Task: estimate the r2SCAN meta-GGA result for Zn4K2Cs2Sb3P (Cm) (+2.4% uniaxial strain along [001]).
Answer: volume per atom 32.4 Å³/atom

Q: What does DFT (PBEsol) give for RhPdBaGe2 (F222) (at 1.5 GPa)?
A: The volume per atom is 20.6 Å³/atom.

As measured, NiO (Fm-3m) has a volume of 9.08 Å³/atom (diffraction).
Task: estimate the rigid-ion Morse (force field) result for NiO (Fm-3m) (remark: not the ground state).
Answer: volume per atom 9.2 Å³/atom

Q: What does MACE-MPA-0 (machine-learned potential) give for Ca2MgHgAs4 (I-4m2)?
A: The volume per atom is 23.0 Å³/atom.

Q: What does r2SCAN meta-GGA give for CoZr4N5 (I4/m) (remark: not the ground state)?
A: The volume per atom is 11.7 Å³/atom.

Task: estimate the HSE06 hybrid DFT result for SnPb4Se5 (R-3m) (at 3 GPa).
Answer: volume per atom 27.4 Å³/atom

Measurements on Au (Fm-3m) find a volume of 16.96 Å³/atom (diffraction).
Task: estimate the DFT (PBEsol) result for body-centered cubic gold.
Answer: volume per atom 17.0 Å³/atom

Task: estimate the PET-MAD-S 1.6 (machine-learned potential) result for Mg2SrSb2O8 (R-3).
Answer: volume per atom 13.3 Å³/atom

Task: estimate the r²SCAN+SOC result for PbTiScN (P6_3mc).
Answer: volume per atom 16.1 Å³/atom

Q: What does DFT (PBEsol) give for LuLi3As2 (P-3m1)?
A: The volume per atom is 16.4 Å³/atom.

Task: estimate the DFT (PBEsol) result for Cr2GaNaO8 (C2/m) (+3.6% biaxial strain in the (100) plane).
Answer: volume per atom 14.0 Å³/atom

Task: estimate the PET-OMat-S+D3(BJ) (machine-learned potential) result for BiN2F5 (Immm) (+1.5% biaxial strain in the (100) plane).
Answer: volume per atom 19.3 Å³/atom

Task: estimate the r2SCAN meta-GGA result for SbIn3Se6 (P2_1/m).
Answer: volume per atom 27.9 Å³/atom

Q: What does HSE06 hybrid DFT give for CrTa2 (I4/mmm) (+0.5% uniaxial strain along [110])?
A: The volume per atom is 15.8 Å³/atom.

Task: estimate the MACE-MPA-0 (machine-learned potential) result for Ti4C3O (Cmmm).
Answer: volume per atom 10.1 Å³/atom

When Li (Im-3m) is measured, the volume is 21.63 Å³/atom (293 K, diffraction).
Q: What does rev-vdW-DF2 give for lithium metal (I4/mmm)?
A: The volume per atom is 20.2 Å³/atom.